DFT-r2SCAN predicts that a (01-12)-oriented Ti3C2 surface in #164 has a specific surface energy of 1.98 J m-2.
r²SCAN+rVV10 predicts that Sb2TeI in R-3m has an average volume per atom of 35.9 Å^3/atom.
r²SCAN+rVV10 gives Bi3Se2Br in I4/mmm (no spin) a formation energy per atom of -0.04 eV atom⁻¹.
DFT-r2SCAN gives TlCsO in #12 (gap: HSE06, wavelength: 589, thickness: 500) a theoretical Kane energy at the minimum direct band gap of 0.56 eV.
DFT-r2SCAN gives a dilute Br solute in Zr5NbC6 in C2/m a heat of solution of bromine on the carbon sublattice of 1.66 eV, an E_sol(Br_C) at the solubility limit of 3.61 eV and a volume change per Br atom substituting for C of 15.1 Å³.
the study of a defect in DD-RSH-CAM (with r²SCAN+rVV10's lattice and size correction) gives Se_Si in SiS2 in #14 a donor level below the CBM (DD-RSH-CAM) of 3.54 eV, a DD-RSH-CAM acceptor transition level of the defect relative to the valence band maximum of 3.28 eV and a distance of the deepest charge transition level from the closer band edge, calculated with DD-RSH-CAM of 1.73 eV.
DFT-r2SCAN gives CdAgZr in #194 a formation energy per atom of -0.12 eV atom⁻¹.
r²SCAN+rVV10 gives neutral V_Te in defect chalcopyrite Ga2HgTe4 in #82 a total magnetic moment difference (cell with one vacancy minus perfect cell) of 0.00 Bohr magnetons.
r²SCAN+rVV10 predicts that the (331) surface of Sc6Ru7Ga16 in Fm-3m has a specific surface energy of 1.70 J m-2.
DFT-r2SCAN gives Os2USi2 in #139 a degree of elongation of the equilibrium particle shape of 1, a particle flatness (Wulff model) of 1.32, a Wulff area ratio A_{hkl}/A_total for the dominant form of 25 %, an average surface energy of the equilibrium crystal shape of 2.272 J m-2, a ΔEf (5 nm particle) of -0.383 eV atom⁻¹ and a Wulff shape sphericity Ψ of 0.96.
r²SCAN+rVV10 predicts that TaCsS3 in #186 has a formation energy per atom of -1.36 eV atom⁻¹.
DFT-r2SCAN gives VGd3O6 in #36 a net magnetic moment μ of 0.00 μB per atom.
r²SCAN+rVV10 gives a (001)-oriented SnCdCu2Te3Se surface in #8 a specific surface energy of 0.40 J m-2.
DFT-r2SCAN predicts that Au8CrO32As7 in #5 has an average volume per atom of 15.6 Å^3/atom.
DFT-r2SCAN predicts that La2Ru3Ga9 in Cmcm has a crystallographic density Dx of 8.16 g/cm^3, an E_hull (compound itself excluded from the hull) of 26 meV atom⁻¹, an E_coh of 4.30 eV atom⁻¹ and a Fermi-level density of states of 0.49 per eV per atom.
DFT-r2SCAN gives the (20-21) surface of Ti3Rh2Cd3 in P-62m a specific surface energy of 1.57 J m-2.
DFT-r2SCAN predicts that a (104)-oriented AlRu4Ge3 surface in #123 has a specific surface energy of 1.72 J m-2.
DFT-r2SCAN predicts that a (001)-oriented Nb3Ti2C5 surface in #71 (remark: on (001), O next to Ti, H to C) has an adsorption energy ΔE_ads of H2O dissociated into neighboring fragments, calculated with r2SCAN of -0.66 eV.
HSE06, as a correction to r²SCAN+rVV10 gives a (110)-oriented In4Sb3As surface in #215 an ionization potential from the HSE06 hybrid functional of 4.85 eV and a hybrid-functional (HSE06) electron affinity at the most stable facet of 4.43 eV.
r²SCAN+rVV10 predicts that NaAsS2 in #14 has an average volume per atom of 22.7 Å^3/atom. Experimentally, NaAsS2 (P21/c) has a volume of 23.00 Å³/atom (diffraction).
r²SCAN+rVV10 predicts that CoHo5Sb2 in #62 (remark: 4f moments left out; the magnetic order is undecided) has a net magnetic moment μ of 0.03 μB per atom.
DFT-r2SCAN predicts that a (10-10)-oriented D019 GaMn3 surface (remark: on (10−10), next to Mn) has a kinetic barrier to dissociation of surface-bound H2O with the r2SCAN meta-GGA of 0.86 eV, a DFT-r2SCAN reaction barrier for H2O dissociation starting from the free molecule and clean surface of 0.26 eV, an adsorption energy ΔE_ads of H2O dissociated into neighboring fragments, calculated with r2SCAN of -0.73 eV and a r2SCAN TS energy for H2O dissociation relative to the gas-phase molecule and clean surface of 0.259 eV.
DFT-r2SCAN gives Hg2Ag2BaO4 in #125 a shear modulus of 20 GPa and an elastic modulus of 54 GPa.
DFT-r2SCAN predicts that ZrPbO3 in #55 has a net magnetic moment μ of 0.00 μB per atom.